Computed values

K$_2$S$_3$ (potassium trisulfide) (Cmc2$_1$) | PBE | atomic volume: 28.5 Å3/atom [lab value: volume = 27.08 Å³/atom (diffraction)]
Cs$_3$HgCd$_2$P$_3$ (Pmmn) | r2SCAN+rVV10 | atomic volume: 29.1 Å3/atom
HgAl2S4 (Fd-3m) | r2SCAN+rVV10 | atomic volume: 19.4 Å3/atom [lab value: HgAl2S4 (I-4): volume = 22.07 Å³/atom (diffraction)]
Li2RbS4Sb (I-42m, tetragonal) | PBEsol | atomic volume: 24.3 Å3/atom